cubic Laves phase LuAl2 (Fd-3m) by PET-MAD-S 1.6 (machine-learned potential) → E_f -0.51 eV atom⁻¹
Si3As4 (P-43m), keeping the Ge3As4 lattice by r²SCAN+SOC → B0 47 GPa
Pb6W2O10Br3Cl (Amm2), +1% axial strain in the [001] direction by PBE → longest W bond length in the first coordination shell 1.939 angstrom, average transverse strain -0.236 %
Ru2CoNiSi8 (P2/m) by PET-OMat-S (machine-learned potential) (remark: without LO-TO splitting) → highest Γ-point phonon frequency 355 cm⁻¹
rhombohedral GeTe, at 1.5 gigapascals by LDA → softest optical mode frequency at q = 0 (negative if unstable) 83.85 cm⁻¹
MoNbS4 (P-6m2), -1.2% biaxial strain parallel to (0001) by LDA → calculated band gap Eg 0.00 eV
SrSnSe3 (Pnma) by PBE → density 5.188 g/cm^3, mean nearest-neighbour distance 2.807 angstrom, lattice parameter a 7.623 angstrom, b-axis length 10.30 angstrom, c-axis lattice parameter 7.229 angstrom, average distance from the Se site to its 2 nearest neighbors 2.754 angstrom
HfZr4O10 (I4/m), +1.5% biaxial strain in the (001) plane, other dimensions held by LDA (remark: doubtful: the result may have an error that comes from the set-up or the analysis) → average electron effective mass 0.79 m_e
paraelectric LiNbO3, at 16 gigapascals by PBEsol → lattice parameter a 5.046 angstrom, c-axis lattice parameter 13.22 angstrom, density 5.054 g/cm^3, mean nearest-neighbour distance 1.869 angstrom, shortest Li–neighbor distance in the first coordination shell 1.850 angstrom, longest Li bond length in the first coordination shell 1.850 angstrom; vs measured: LiNbO3 (R-3c) at ambient pressure: a = 5.138, c = 13.499 Å (diffraction); LiNbO3 (ilmenite, R3c) at ambient pressure: density 4.628 g/cm³ (single crystal)
RbNa7Co2O6 (C2/m) by PBE+U → maximum spin magnetic moment on a single atom 2.560 Bohr magnetons
MgZnO2 (P3m1) by PBEsol → relative energy vs. the Cm polymorph -1.08 meV per atom
Sr2InSbO6 (P4/mmm) by MACE-MPA-0+D3(BJ) (machine-learned potential) → volume per atom 13.9 A^3/atom
Eu4SrSe5 (C2/m) by PBE+U → E_f -2.28 eV atom⁻¹
CaC2-type SrC2, +1.5% axial strain in the [110] direction by PBEsol → strain-induced change in total energy 1.149 meV per atom, uniaxial stress (tension positive) 1.280 GPa
ScAlN2 (P3m1) by GW (G₀W₀@PBE) → calculated band gap Eg 4.22 eV
alpha-cristobalite GeO2 (P41212) by rev-vdW-DF2 → calculated band gap Eg 3.21 eV; vs measured: GeO2 (rutile, P42/mnm): band gap 4.68 eV (10 K, optical absorption)
GeSb2Se2Te2, 2D sheet by PBEsol → calculated band gap Eg 0.62 eV
NiSe (F-43m) by LDA → average DOS within approximately ±0.2 eV of the Fermi level 0.941 states/eV per atom, average vF 5.585 10⁵ m/s, Voigt–Reuss–Hill shear modulus 12.74 GPa, Hill-averaged Young's modulus 36.85 GPa, c11 126.1 GPa, c12 110.1 GPa
NiPtTe2 (P-3m1) by PET-OMat-S (machine-learned potential) → Voigt–Reuss–Hill shear modulus 25.57 GPa, Hill-averaged Young's modulus 70.84 GPa, c11 141.9 GPa, c12 89.09 GPa, c13 75.01 GPa, c33 164.8 GPa
chalcopyrite CuInSe2 (I-42d), +1.5% uniaxial strain along [110] by PBE → volume per atom 25.6 A^3/atom; vs measured: unstrained CuInSe2 (I-42d): volume 24.30 Å³/atom (293 K, diffraction)
Ag2InGaS4 (I-4) by PBE → volume per atom 23.6 A^3/atom
Fe7Ge4 (P-6m2) by r2SCAN → net magnetization 1.48 μ_B/atom
Ge2SbBiTe5 (P3m1) by rev-vdW-DF2 → average electron effective mass 0.11 m_e
WMo6CrN8 (Pm), +1% biaxial strain parallel to (001) by PET-OMat-S (machine-learned potential) → strain-induced change in total energy 3.957 meV per atom, mean biaxial stress (tension positive) 6.307 GPa
TiTaMo4 (P2/m), -1.5% biaxial strain parallel to (001) by EAM (force field) → volume per atom 16.0 A^3/atom
Ta2WCN2 (Amm2) by PET-MAD-S 1.6 (machine-learned potential) → volume per atom 10.7 A^3/atom
Ga4AlIn3P8 (R3m) by PBE → calculated minimum direct energy gap 0.784 eV
LiNa2CuSe2 (P-6m2) by AM05 → E_f -0.82 eV atom⁻¹
SiGe3 (P-4m2), -2% biaxial strain in the (001) plane by Tersoff (force field) → volume per atom 21.4 A^3/atom
Nb2Cr2CN (P4mm) by SCAN → average DOS within approximately ±0.2 eV of the Fermi level 0.400 states/eV per atom
SiGe (Imm2), +2% biaxial strain parallel to (001) by Tersoff (force field) (remark: without LO-TO splitting) → highest Γ-point phonon frequency 485 cm⁻¹; vs measured: Si0.5Ge0.5 (diamond-type random alloy, Fd-3m): highest zone-centre phonon 490 cm⁻¹ (film, 300 K, Raman scattering)
HfPt7Si8 (Pm) by MACE-MPA-0 (machine-learned potential) (remark: without LO-TO splitting) → highest Γ-point phonon frequency 378 cm⁻¹